First-principles data

DFT-PBE run on hafnium tin sulfide HfSnS4, sheet finished: calculated band gap E_g = 0.37 eV
HSEsol run on trigonal Ga4Te2SeS (space group P3m1) finished: calculated band gap E_g = 0.72 eV
PBE0 run on rutile titanium(IV) oxide, under 12 GPa pressure finished: calculated band gap E_g = 4.15 eV [experiment: TiO2 (rutile, P42/mnm) at ambient pressure: band gap = 3.0 eV (direct)]
HSE06@PBE run on orthorhombic GeSiO4 (space group Fmmm) finished: calculated band gap E_g = 5.78 eV
DFT-PBEsol run on rock-salt scandium monosulphide, +2% biaxial strain parallel to (001), zero out-of-plane strain finished: calculated band gap E_g = 0.00 eV [experiment: unstrained ScS (Fm-3m): band gap = 0 eV (metallic, no gap)]
optB88-vdW run on monoclinic Al5In3P2As2Sb4 (space group Cm), +1.6% biaxial strain parallel to (010), zero out-of-plane strain finished: calculated band gap E_g = 0.32 eV
DFT-PBE run on monoclinic magnesium mercury oxide Mg5HgO6 (space group C2/m) finished: calculated band gap E_g = 1.47 eV
HSE06@PBE run on orthorhombic Ga2AsCl (space group Pmn21), -1% (001) biaxial strain finished: calculated band gap E_g = 1.57 eV
PBE0@PBE run on B20 RuGe (space group P213), under 1.5 GPa pressure (remark: doubtful: the step to a band edge, which was taken from another method's bands, may not hold here) finished: calculated band gap E_g = 0.77 eV [experiment: RuGe (B20 cubic, P213) at ambient pressure: band gap = 0.15 eV (ceramic, electrical resistivity)]
DFT-r2SCAN run on cubic zinc cadmium selenide ZnCd3Se4 (space group P-43m) finished: calculated band gap E_g = 1.17 eV
DFT-HSE06 run on trigonal Zn2SeS (space group P3m1), ε_[11-20] = +1%, uniaxial finished: calculated band gap E_g = 2.68 eV
PBE0@PBE run on tetragonal Hf2GeSiO8 (space group I-4m2), keeping the Hf2SnSiO8 lattice finished: calculated band gap E_g = 6.92 eV
DFT-PBEsol run on VMoN2 (space group P-3m1), +3% uniaxial strain along [0001] finished: calculated band gap E_g = 0.00 eV
DFT-PBE run on monoclinic Ir-Ag-Cd-Sn compound IrAgCdSn (space group P21), +1.6% (100) biaxial strain finished: calculated band gap E_g = 0.00 eV
B3LYP run on trigonal InGaAsSb (space group P3m1), keeping the InAlAsSb lattice finished: calculated band gap E_g = 0.53 eV
BLYP run on trigonal cesium hafnium zirconium bromide Cs2HfZrBr6 (space group P-3m1) finished: calculated band gap E_g = 0.00 eV
RPBE run on rhombohedral copper magnesium selenide CuMgSe2 (space group R3m), ε_[0001] = +1%, uniaxial finished: calculated band gap E_g = 0.00 eV
DFT-HSE06 run on rutile hafnium(IV) oxide finished: calculated band gap E_g = 5.55 eV [experiment: HfO2 (phase not stated): band gap = 5.6 eV]
DFT-PBE run on orthorhombic gallium oxide Ga3O4 (space group Imma), keeping the Al3O4 lattice finished: calculated band gap E_g = 0.00 eV
DFT (LDA) run on tetragonal scandium orthoniobate (space group P-4m2) finished: calculated band gap E_g = 1.83 eV [experiment: ScNbO4 (monoclinic wolframite-type, P2/c): band gap = 4.8 eV (powder, UV-vis diffuse reflectance)]
DFT-HSE06 run on monoclinic Si4Ge3Sn (space group Pm) finished: calculated band gap E_g = 0.60 eV
revTPSS run on Pb2ZrHfO6 (space group P4mm), on the lattice of Pb2ZrTiO6 finished: calculated band gap E_g = 2.17 eV
HSE06@PBE run on monoclinic Zn6WTeN8 (space group Pm), ε = +2.4% along [001], all other strain components zero finished: calculated band gap E_g = 2.41 eV
MS2 run on tetragonal scandium orthoaluminate (space group P4/mbm) finished: calculated band gap E_g = 2.59 eV